intermetallic Ti5Ru(31-2) surface (space group #12) by r2SCAN -> surface energy 2.16 J/m²
Ga1 O6 Te1 Y1 (space group #163) by HSE06 -> energy of formation -2.11 eV per atom
YZr2Sn (space group Fm-3m) by r2SCAN+rVV10 -> energy of formation -0.14 eV per atom
pyrochlore Er2V2O7 by r2SCAN -> transmittance of daylight through a film 10 nm thick 78 %, plasmonic quality −ε1/ε2 at 633 nm 0.00, reflectance at 633 nm 21 %, contrast of the reflectance between polarisations at 633 nm 0 points, mean ε2 of the transitions between bands from 800 to 2500 nm 2.2, mean absorption of a small sphere in water from 700 to 1350 nm 1.5 μm² per μm³
Na3GaS3 (sodium gallium sulfide) (space group #14) by HSE06 -> calculated least direct gap 4.06 eV
Sc3RhSi3 (scandium rhodium silicide) (space group #62) by PBEsol -> net moment 0.00 μB per atom
YMoO3 (yttrium molybdenum oxide) (space group #62) by r2SCAN+U -> mean linear thermal expansion at 300 K in the full quasi-harmonic approximation by r2SCAN+U 8.1 10⁻⁶/K, share of the positive part of the expansion at 300 K that modes with a negative Grüneisen parameter cancel, by r2SCAN+U 0.00 %, lowest thermal expansion in any direction at 300 K by r2SCAN+U 0.4 10⁻⁶/K, highest thermal expansion in any direction at 300 K by r2SCAN+U 17.8 10⁻⁶/K
ZnBeO2 (zinc beryllium oxide) (space group #122) by G₀W₀@r2SCAN (with r2SCAN's spin-orbit coupling added) -> calculated excess of the least direct gap over the band gap by G0W0 with spin-orbit coupling 0.00 eV
NaLiMgGe (sodium lithium magnesium germanide) (space group #216), (110) slab by r2SCAN+rVV10 -> work function 2.93 eV
Ge2 S1 Te1 (space group #11) by r2SCAN -> density 4.78 g/cm³, cohesive energy 3.32 eV/atom
PbTe2 (lead telluride) (space group #140), (112) slab by r2SCAN+rVV10 -> surface energy 0.33 J/m²
Cu15Si4 (copper silicide) (space group #220) by r2SCAN -> volume 11.7 Å³ per atom [experiment: volume = 11.99 Å³/atom (diffraction)]
B1 Cs3 P2(110) surface (space group #15) by r2SCAN -> surface energy 0.20 J/m²
AgCr2Te4 (space group Fd-3m) by r2SCAN -> density 6.32 g/cm³, energy above competing phases -32 meV/atom, cohesive energy 3.08 eV/atom, states at Fermi level 0.38 per eV per atom
RbNa2CrO4 (rubidium sodium chromium oxide) (space group #11) by r2SCAN+U (remark: the magnetic order is undecided) -> largest atomic moment 0.78 μB, magnetisation 0.09 T, lead of parallel spins over the best other order 0.0 meV per magnetic atom
Al1 Cu1 S1 Se1 (space group #24) by ensemble Monte Carlo (on r2SCAN's valleys corrected by HSE06) -> fall of the electrons' velocity between the field of its maximum and twice that field 14 %, maximum drift velocity of electrons 1.472 10⁷ cm/s, field at which electrons reach 90% of their maximum velocity 36 kV/cm, electron mobility along the field by Monte Carlo 730 cm²/(V s), mean energy of electrons at 100 kV/cm 0.324 eV, mean velocity of electrons over their first 50 nm at 100 kV/cm 1.88 10⁷ cm/s